Computed values

## Al₅PAs₂Sb₂ (space group Imm2)
PBEsol results
enthalpy of formation: -0.31 eV atom⁻¹

## SrScAu₂Ga₂ (space group P3̄m1)
r2SCAN results
volume: 21.6 Å³ per atom

## Zn5S4Te (space group I-4)
B3LYP results
theoretical band gap: 3.22 eV

## Cs3La3S3Te2Se (space group Cm)
SevenNet-0 (machine-learned potential) results
volume: 37.4 Å³ per atom

## RuRh₂In₂Ga (space group I4/mmm)
LDA results
remark: doubtful: it includes the strain energy of another functional's geometry
ΔE_mix vs. P4/mmm RuRh₂Ga₃ and P4/mmm RuRh₂In₃: 41.14 meV/atom

## SnWS₄ (space group P6̄m2)
vdW-DF-cx results
volume: 20.0 Å³ per atom

## Fe₃Si (space group I4/mmm)
MACE-MPA-0 (machine-learned potential) results
volume: 11.2 Å³ per atom
experiment: Fe3Si (Fm-3m): volume 11.34 Å³/atom (diffraction)

## VPdNi (space group P6̄m2)
r2SCAN results
min. optical phonon freq. at Γ (imag. as negative): -63.17 cm-1